When CaAsH (R3m) is calculated with DFT-PBEsol, the elastic stiffness coefficient c44 is 33.57 GPa, the maximum zone-centre vibrational frequency of the computational cell is 1856 cm^-1, the Poisson's ratio (Voigt–Reuss–Hill average) is 0.253, the polycrystalline P-wave velocity is 4.667 km s⁻¹, the shear sound speed (polycrystalline) is 2.682 km s⁻¹ and the Debye characteristic temperature from elastic data is 336.4 K. When GaAlCo2Rh2Mn2 (P-4m2) ((1,1) superlattice) is calculated with DFT (LDA), the bulk modulus K is 233 GPa. When CsCl-type HgNd is calculated with DFT (r2SCAN) (remark: doubtful: the cells may be in different spin or electronic states, so their differences needn't come from the stated change), the V/N is 29 Å^3/atom. As measured, HgNd (Pm-3m) has a volume of 26.98 Å³/atom (diffraction). We ran PET-OMat-S (machine-learned potential) on SnNi2Gd2Ge (P-6m2) ((1,1) superlattice) and found that its E_form is -0.6 eV/atom. We ran DFT-PBEsol on MnAlB (C2/m) and found that its V/N is 10 Å^3/atom. We ran hybrid DFT (HSE06) on ZrRb2I3Br3 (R3m) ((1,1) superlattice) and found that its mass density is 3.934 g/cm3, its average nearest-neighbor distance is 3.000 Å, its lattice constant a is 8.135 Å, its unit cell dimension c is 19.50 Å, its average I nearest-neighbor distance is 2.878 Å and its average Br nearest-neighbor distance is 2.606 Å. We ran hybrid DFT (HSE06) on BaMg2AuZn (I4mm) and found that its V/N is 26 Å^3/atom. We ran vdW-DF-cx on eta-Sn4Au (Ccce) (remark: doubtful: it includes the strain energy of another functional's geometry) and found that its E_form is -0.1 eV/atom. Experiment gives Sn4Au (η, Aea2) a formation enthalpy of -38.7 kJ/mol, or -0.0802 eV/atom (273 K). We ran BLYP on VSi2 (I4/mmm) (remark: doubtful: it includes the strain energy of another functional's geometry) and found that its E_form is 0.0 eV/atom. In experiments on VSi2 (P6222), the formation enthalpy is -122 kJ/mol (298 K, Knudsen effusion mass spectrometry). We ran DFT-PBEsol on InPdCoTi (P4/nmm) and found that its density of states within about 0.4 eV of the Fermi energy is 0.685 states/eV per atom, its spin polarisation in the vicinity of the Fermi level is 15.47 % and its maximum spin magnetic moment on a single atom is 0.571 μB. When Ba3GeO (Pm-3m) is calculated with DFT (r2SCAN), the V/N is 31 Å^3/atom. When SnAl4Ca2Ge (Cmmm) is calculated with DFT (LDA), the density of states within about 0.4 eV of the Fermi energy is 0.435 states/eV per atom. When PdV5 (P4/mmm) is calculated with SCAN, the density of states within about 0.4 eV of the Fermi energy is 1.133 states/eV per atom. When SrMg2AsP (Cmme) (2 + 2 superlattice) is calculated with hybrid DFT (HSE06), the V/N is 23 Å^3/atom. We ran PET-OMAD-S (machine-learned potential) on Cs3RbK2Bi2 (P3m1) and found that its E_form is -0.4 eV/atom. We ran rev-vdW-DF2 on PtSnSSe3 (Cm) and found that its orientationally averaged effective hole mass (harmonic average) is 0.271 m_0.